1. Rb2YScS4 (space group P-3m1, No. 164): GGA-PBEsol C13 26.88 GPa, C33 92.16 GPa, C44 28.89 GPa, Poisson's ratio (Hill) 0.247, longitudinal sound velocity vl (polycrystalline) 4.940 km s⁻¹, polycrystalline shear wave velocity 2.864 km s⁻¹
2. Sr2Pd4ZnSi3 (space group P-4m2): HSE electronic density of states near the Fermi level (within about 0.4 eV) 0.414 states/eV per atom
3. ScVSb, (001) film, slab thickness of about 13 Å, indexed in the ordered cell, Sc atoms nearest the surface replaced with Y: PBEsol+DMFT largest paramagnetic-state d-shell local moment at long times 0.979 μB, highest instantaneous on-site magnetic moment of the d electrons 2.206 μB, quasiparticle mass enhancement 1.514
4. TiSn2Pt2Se10 (space group C2/m, No. 12), sheet, 2-layer stack: HISS computed minimum direct energy gap 1.454 eV
5. BaMnFeP2 (space group I-4m2): r²SCAN lattice parameter along the a axis 3.896 Å, length of lattice vector c 12.87 Å, ρ 5.271 g cm⁻³, average distance from each atom to its closest neighbor 2.543 Å, shortest interatomic distance 2.338 Å
6. stannite Cu2ZnGeS4 (space group I-42m), Fe substituting for Cu, 1 in 10: GGA-PBEsol net spin magnetisation per cell 3.074 μB, maximum spin magnetic moment on a single atom 2.498 μB
7. Zr2N2Se (space group P63/mmc), (10-11) surface, 12.2 Å film: HSE average distance from each atom to its closest neighbor 2.194 Å, z_max − z_min of the slab's atomic positions 11.44 Å, shortest interatomic distance 1.866 Å
8. Au3Sn (space group Cmcm): r²SCAN E_f -0.01 eV per atom
9. Hf2S2TeSe, sheet: MS2 ionisation energy 5.59 eV
10. double perovskite Ca2FeSbO6: DD-PBE0 (remark: not the ground state) computed largest gap near EF 2.985 eV, computed energy gap between occupied and unoccupied states 2.985 eV, maximum spin magnetic moment on a single atom 4.125 μB
11. PtPd8As2 (space group P-1), neutral As vacancy, 33-atom cell, from the pure elements: HSE (remark: doubtful: it includes the strain energy of another functional's geometry) E_f 2.44 eV
12. Ta2Co (space group I4/mcm), Bi substituting for Ta, 1 in 16: SevenNet-0 (machine-learned potential) substitutional energy 1.66 eV
13. HfZrAs2S2 (space group Imm2), (100) surface, 5.3 Å film: r2SCAN+SOC (remark: doubtful) electronic density of states near the Fermi level (within about 0.2 eV) 0.395 states/eV per atom
14. AgGeSiP3(010) surface (space group Cm, No. 8), 5.6 Å thick film: GGA-PBEsol surface energy γ 0.73 J/m2
15. Cd5STe4 (space group R3m), (11-20) surface, 9.0 Å film: HSEsol computed minimum direct energy gap 2.105 eV
16. Sc2FePt(110) surface (space group P4/mmm, No. 123), 9.0 Å thick film: r²SCAN electronic density of states near the Fermi level (within about 0.2 eV) 0.670 states/eV per atom, spin polarization near the Fermi level -5.82 %, maximum spin magnetic moment on a single atom 2.886 μB
17. Ta4Al5(100) surface (space group I4/mmm, No. 139), 8.8 Å thick film: HSE electronic density of states near the Fermi level (within about 0.2 eV) 0.432 states/eV per atom
18. Zr2IBr5 (space group Amm2, No. 38), I-site Te, 1 in every 4 substituted: PET-OMAD-S+D3(BJ) (machine-learned potential) substitutional energy 0.99 eV
19. Ge10SiC (space group Cm, No. 8), neutral Ge vacancy (site 4 of 10), periodic cell with 36 atoms: HISS electronic density of states near the Fermi level (within about 0.4 eV) 0.168 states/eV per atom
20. Ru3Ir(100) surface (space group Pmmn, No. 59), 8.5 Å thick film: WC electronic density of states near the Fermi level (within about 0.2 eV) 1.139 states/eV per atom
21. orthorhombic copper metagermanate, Ge-site Pd, 12.5% Pd substitution: ωB97X (remark: not the ground state; doubtful) computed largest gap near EF 4.810 eV, computed energy gap between occupied and unoccupied states 4.810 eV, net spin magnetisation per cell 4 μB, maximum spin magnetic moment on a single atom 1.643 μB [experimental value: undoped CuGeO3 (Pmma): optical gap 3.5 eV (roughly, at an unstated temperature, from the absorption edge)]
22. La4PdPt7Ag2Ga6 (space group I-42m, No. 121): GGA-PBEsol electronic density of states near the Fermi level (within about 0.4 eV) 0.544 states/eV per atom, energy of mixing ΔE_mix (reference states: La2Pd4AgGa3 and La2Pt4AgGa3, both in space group P-4m2) -4.270 meV per atom
23. Ta6FeAlGa (space group P-6, No. 174): SevenNet-l3i5 (machine-learned potential) Debye temperature ΘD from the average sound velocity 238.1 K
24. Rh4Pd(001) surface (space group Immm, No. 71), 13.5 Å thick film: r2SCAN+D3(BJ) electronic density of states near the Fermi level (within about 0.2 eV) 1.610 states/eV per atom